Calculated properties

crystal	space group	case	method	remark	result	lab value
Sr3BaCl8	Pm-3m	-	PBEsol	-	birefringence Δn (n_e − n_o) 0.000	-
high-pressure rhombohedral KO3Cl	-	on the lattice of KO3Br	PBE	-	computed minimum direct energy gap 5.208 eV	unstrained KO3Cl (P21/m): band gap 8.0 eV (reflection and photoemission yield spectra)
ScAlN2	R-3m	-0.8% biaxial strain in the (0001) plane	GLLB-SC	-	electron effective mass m* 0.42 m_e	-
InTe	Fm-3m	at 1.5 GPa	PBEsol	-	a 6.101 Å; crystal density 7.089 g/cm^3; nearest-neighbor distance averaged over all atoms 3.051 Å; minimum first-shell coordination distance d_min of In 3.051 Å; longest center-to-vertex distance in the In coordination polyhedron 3.051 Å; relative change in volume ΔV/V_0 -2.805 %	InTe (Fm-3m) at ambient pressure: a = 6.177 Å (298 K); InTe (I4/mcm) at ambient pressure: density 6.29 g/cm³ (298 K)
rhombohedral elemental antimony	-	+2% biaxial strain in the (0001) plane	SevenNet-0 (machine-learned potential)	-	cell volume per atom 33 Å³ per atom	unstrained Sb (R-3m): volume 29.99 Å³/atom (78 K, diffraction)
TaRuCN	P3m1	-	WC	-	heat of formation 0.1 eV per atom	-
hexagonal lanthanum oxysulphide	-	at 16 GPa	HSE06@PBE	-	computed minimum direct energy gap 4.985 eV	-
Ta	Im-3m	+1% biaxial strain in the (001) plane, other dimensions held	PBE	-	electronic DOS in a window of about ±0.2 eV centered on the Fermi energy 1.382 states/eV per atom; average electron speed at the Fermi level 5.726 10⁵ m/s; polarization-averaged intraband plasma energy 8.528 eV; ab-plane unscreened plasma frequency 8.488 eV; free-carrier plasma energy in the c direction 8.608 eV; ρ_0λ averaged over transport directions 4.380 10⁻¹⁶ Ω m²	unstrained Ta (Im-3m): plasma energy 7.2 eV (295 K, Drude fit), plasma energy 6.2 eV
cristobalite-type boron arsenate	-	at 9 GPa	PBE	-	cell volume per atom 10 Å³ per atom	BAsO4 (I-4) at ambient pressure: volume 11.26 Å³/atom (diffraction)
defect chalcopyrite cadmium indium selenide	-	-	PET-OMAD-S (machine-learned potential)	-	bulk modulus B 28 GPa	-
YC6	Pm-3m	-	TPSS	-	heat of formation 2.0 eV per atom	-
alpha-GeTe	R3m	+1.6% biaxial strain in the (0001) plane	PBEsol	doubtful	electron effective mass m* 0.11 m_e	-
LiF	Fm-3m	-	GLLB-SC	doubtful	harmonic average of the effective mass of holes over crystal directions 1.000 m_e	-
CaCu5	P6/mmm	-	r²SCAN	-	heat of formation -0.1 eV per atom	-
AlAu2Ti	Fm-3m	-	PET-OMAD-S (machine-learned potential)	-	cell volume per atom 16 Å³ per atom	-
Ge3Si	P3m1	-4.5% biaxial strain in the (0001) plane, other dimensions held	r²SCAN	-	E_strained − E_unstrained 66.59 meV per atom; direction-averaged in-plane stress σ_ip (positive for tension) -11.69 GPa	-